DFT results

According to r2SCAN, AlGa<sub>2</sub>In<sub>5</sub>P<sub>3</sub>Sb<sub>5</sub> (space group Pm, monoclinic) has a density of 5.135 g/cm³, a mean distance to the nearest neighbour of 2.575 Å, a lattice constant a of 7.537 Å, a lattice constant b of 4.351 Å, a lattice constant c of 14.43 Å and a β of the conventional cell of 99.85 °.

According to PBEsol, MgCo4O8 (space group R3m) has a lattice constant a of 5.608 Å and a lattice constant c of 14.27 Å.

According to PBE+D3(BJ), a sheet of PtS<sub>2</sub>Se<sub>2</sub>Sn (space group C2/m, monoclinic) (1 layer) has a cleavage energy of 0.37 J/m2.

According to PBE, Ga substituting for Sn in Mn3Sn (space group P63/mmc) (1 in 6) has a net spin moment of the cell of 29.94 μB and a largest spin moment on one atom of 1.715 μB.

At the rev-vdW-DF2 level, matlockite-type BrFPb(1 0 0) surface (6.2 Å film) shows an electron affinity of 3.37 eV.

According to PBE+D2, GeMoSi(1 1 0) surface (space group I4mm, tetragonal) (9.2 Å film) has a work function of 4.23 eV.

According to PBE, the (0 0 1) face of tungsten niobium silicide WNbSi<sub>4</sub> (space group I4<sub>1</sub>/amd, tetragonal) (16.0 Å film) (remark: doubtful: it includes the strain energy of another functional's geometry) has a surface energy of 2.22 J/m2.

At the HSE06@PBE level, Ga substituting for Al in InAlO3 (space group R3c) (1 in 8) shows a computed widest gap near the Fermi level of 3.979 eV and a computed gap between filled and empty levels of 3.979 eV.

At the MACE-MPA-0 (machine-learned potential) level, ZrTi2N3 (space group P2/m) shows a formation energy of -1.70 eV/atom.

At the vdW-DF-C09 level, chalcopyrite silver gallium selenide(1 1 0) surface (space group I-42d, tetragonal) (6.3 Å film) shows an electron affinity of 4.28 eV.

At the optB88-vdW level, a substitutional antimony impurity at the tellurium site (site 2 of 4) in MoSe<sub>2</sub>Te<sub>2</sub>W (space group P3m1, trigonal) (25% Sb) shows a computed gap between filled and empty levels of 0.000 eV.

According to PBEsol, the yttrium aluminum silicide YAl<sub>2</sub>Si<sub>2</sub> (space group P-3m1, trigonal) has a volume of 19.6 Å³/atom. Measurements on it find a volume of 20.06 Å³/atom (diffraction).

At the PET-OMat-S (machine-learned potential) level, the (10-10) face of cobalt aluminide (CoAl) (space group R-3m, rhombohedral) (4.6 Å film) shows a surface energy of 1.58 J/m2.

According to PBEsol, alpha-tungsten trioxide(1 0 0) surface (space group P4/ncc, tetragonal) (13.2 Å film) has an electron affinity of 7.55 eV. Experimentally, WO3 (P21/c) has an electron affinity of 6.4 eV.

According to rev-vdW-DF2, a sheet of CGePbTe (space group P3m1, trigonal) (1 layer) has a formation energy of 0.42 eV/atom.

At the rigid-ion Morse (force field) level, the (1 1 0) face of magnesium zinc oxide MgZnO<sub>2</sub> (space group P4/mmm, tetragonal) (17.0 Å film) shows a surface energy of 1.05 J/m2.

At the LDA level, MnVInB2 (space group C2/m) (remark: doubtful: it includes the strain energy of another functional's geometry) shows an energy of mixing from Mn2InB2 and V2InB2 in the Cmmm structure of 14.30 meV/atom.

At the SevenNet-0 (machine-learned potential) level, the W-Mo-Pt-Ag compound WMo<sub>3</sub>Pt<sub>2</sub>Ag<sub>2</sub> (space group Pm, monoclinic) shows a shear modulus (Hill average) of 46.52 GPa and a Young's modulus (Hill average) of 128.9 GPa.

At the LDA level, a neutral vanadium antisite on the tungsten site in WVS4 (space group Amm2) (under -3% of biaxial strain in the (10-10) plane, 24-atom cell) shows a density of states within about 0.4 eV of the Fermi level of 0.503 states/eV per atom, a spin polarisation near the Fermi level of -1.27 %, a net spin moment of the cell of 0.323 μB and a largest spin moment on one atom of 0.074 μB.

At the PBEsol level, a (110) film of InP (about 8 Å thick, with N for the outermost P) shows a mean distance to the nearest neighbour of 2.254 Å, a height between the outermost atoms of 5.306 Å and a distance from a replaced site to the nearest atom of the rest of the film of 2.124 Å.

According to SevenNet-l3i5 (machine-learned potential), the scandium aluminum gallium oxide Sc<sub>4</sub>Al<sub>3</sub>GaO<sub>12</sub> (space group R3, rhombohedral) (remark: doubtful: the cell and its end members may not have kept one structure) has an energy of mixing from ScGaO3 and ScAlO3 in the R32 structure of -0.080 meV/atom.

At the r2SCAN level, a substitutional strontium impurity at the sodium site (site 2 of 2) in AlInNa<sub>2</sub>O<sub>12</sub>Si<sub>4</sub> (space group C2, monoclinic) (1 in 4) (remark: doubtful: it includes the strain energy of another functional's geometry) shows a substitution energy of 0.82 eV.

At the HSE06 level, a sheet of GeSSe (space group P3m1) (1 layer) shows a computed band gap of 0.76 eV.

At the RPBE level, the (1 0 1) face of tetrataenite (FeNi) (6.1 Å film) shows a density of states within about 0.2 eV of the Fermi level of 0.866 states/eV per atom, a spin polarisation near the Fermi level of -65.31 % and a largest spin moment on one atom of 2.797 μB.

According to MACE-MPA-0 (machine-learned potential), P substituting for Si (site 1 of 3) in Ge7Si3 (space group Cm) (1 in 9) has a substitution energy of -0.04 eV.

According to PBE, a neutral Al vacancy in alpha-NaAlO2 (space group R-3m) (under +1.2% of biaxial strain in the (0001) plane (on the ordered crystal's own axes), 28-atom cell) has a computed widest gap near the Fermi level of 4.324 eV and a computed gap between filled and empty levels of 0.000 eV.

At the revPBE level, the Sc-Al-Ru compound Sc<sub>2</sub>AlRu<sub>3</sub> (space group P-3m1, trigonal) (remark: doubtful: it includes the strain energy of another functional's geometry) shows a formation energy of -0.54 eV/atom.

At the PBE level, a neutral hydrogen interstitial in hafnium zirconium titanium sulfide HfZrTi<sub>2</sub>S<sub>8</sub> (space group P3m1, trigonal) (36-atom cell) (remark: doubtful) shows a net spin moment of the cell of 0.000 μB and a largest spin moment on one atom of 0.000 μB.

According to PW91, the (110) surface of chalcopyrite MgSiN2 (space group I-42d) (9.8 Å film) has an ionization energy of 5.35 eV.

At the revPBE level, a neutral Cu interstitial in wurtzite ZnSe (space group P63mc) (36-atom cell, Se-rich) (remark: doubtful: it includes the strain energy of another functional's geometry) shows a formation energy of 2.66 eV.

At the rVV10 level, InGa2N3 (space group Fmm2) shows a volume of 14.9 Å³/atom.

At the HSEsol level, the scandium titanium oxide Sc<sub>2</sub>Ti<sub>2</sub>O<sub>7</sub> (space group C2/m, monoclinic) shows a computed band gap of 5.30 eV.